Computed values

GGA-PBEsol predicts that Ru$_{2}$CuAl (space group Fm$\bar{3}$m, no. 225) (remark: without LO-TO splitting) has a highest zone-center phonon of 339 cm⁻¹. HISS+SOC predicts that TaPd$_{2}$ (space group Cmcm, no. 63) (remark: doubtful) has a lowest optical phonon at the zone centre (negative if imaginary) of 34.34 cm⁻¹. HSE06 gives Sn$_{4}$CdTe$_{5}$ (space group I4, no. 79) (on the lattice of Sn4GeTe5) a computed band gap of 0.00 eV. MS-PBEl gives ZrTaAs2 (space group P-6m2) a formation energy of -0.70 eV per atom. SOGGA gives Ag$_{2}$RbPS$_{4}$ (space group I$\bar{4}$2m, no. 121) (remark: without LO-TO splitting) a highest zone-center phonon of 522 cm⁻¹. optB88-vdW predicts that W$_{2}$B (space group I4/mcm, no. 140) (-0.75% biaxial strain in the (110) plane) has a density of states within about 0.2 eV of the Fermi level of 0.575 states/eV per atom. PET-MAD-S 1.6+D3(BJ) (machine-learned potential) predicts that CsSnGaF$_{6}$ (space group P1, no. 1) (-3.6% uniaxial strain along [001], other dimensions held) (remark: doubtful: this method may have relaxed the cell to another structure than the given one; without LO-TO splitting) has a highest zone-center phonon of 571 cm⁻¹. r2SCANh gives InAlB$_{2}$P$_{4}$ (space group Pmm2, no. 25) a computed smallest direct gap of 1.209 eV. HSE06 predicts that Sr3CaS3O (space group Amm2) (remark: doubtful: it includes the strain energy of another functional's geometry) has a formation energy of -2.32 eV per atom. r²SCAN gives In$_{5}$Al$_{2}$As$_{4}$P$_{3}$ (space group R3m, no. 160) a computed band gap of 0.76 eV. r²SCAN gives chalcostibite CuSbS$_{2}$ (-1% biaxial strain in the (001) plane) (remark: without LO-TO splitting) a highest zone-center phonon of 346 cm⁻¹. When CuSbS2 (orthorhombic chalcostibite, Pnma) is measured, the highest zone-centre phonon is 332 cm⁻¹ (film, Raman spectroscopy). HSE06 predicts that Ag$_{2}$HgSiSe$_{4}$ (space group I$\bar{4}$2m, no. 121) (+2.25% shear strain between [110] and [001]) has a computed smallest direct gap of 0.996 eV, an energy relative to the unstrained cell of 0.860 meV/atom and a shear stress of 0.459 GPa. M06-SX gives Ag3AsO4 (space group P-43n) (+1% biaxial strain in the (001) plane) a computed band gap of 1.55 eV. When unstrained Ag3AsO4 (P-43n) is measured, the band gap is 1.6 eV (powder). HSE06+BSE gives cubic perovskite MgTiO$_{3}$ (remark: doubtful: the reference from which the result counts may be unsound) a binding energy of the lowest direct exciton of 0.366 eV. GGA-PBEsol gives ZnIn$_{2}$SiP$_{4}$ (space group I$\bar{4}$2m, no. 121) a lowest optical phonon at the zone centre (negative if imaginary) of 79.75 cm⁻¹. rVV10 predicts that SnHgSeTe (space group P63mc) (remark: without LO-TO splitting) has a highest zone-center phonon of 171 cm⁻¹. GGA-PBEsol predicts that CaZrIr2Al (space group I-4m2) has a bulk modulus of 128 GPa. SCAN predicts that NbNiCuAl (space group F$\bar{4}$3m, no. 216) has a formation energy of -0.35 eV per atom. HISS gives Zr6In2N (space group Fm-3m) a density of states within about 0.2 eV of the Fermi level of 0.860 states/eV per atom. r²SCAN gives BaCa4Mg (space group P4/mmm) a lattice constant a of 4.110 Å, a lattice constant c of 15.20 Å, a density of 2.083 g/cm³, a mean distance to the nearest neighbour of 3.712 Å and a mean distance from Ca to its 13 nearest neighbours of 3.968 Å. AM05+U gives Cu$_{2}$CrInO$_{4}$ (space group C2/m, no. 12) (remark: not the ground state) a largest spin moment on one atom of 3.052 μB. HSE06 predicts that Hf$_{3}$Sn (space group Pm$\bar{3}$m, no. 221) has a mean Fermi velocity of 3.862 10⁵ m/s. B3LYP predicts that CsK$_{2}$Cu$_{3}$As$_{2}$ (space group R$\bar{3}$m, no. 166) (at 8 GPa) has a volume of 22.7 Å³ per atom. r2SCAN+SOC predicts that InSb$_{3}$N$_{2}$As$_{2}$ (space group P3m1, no. 156) (remark: doubtful: the gap is so narrow that the bands may be inverted) has a hole mass (harmonic mean over directions) of 0.199 m_e.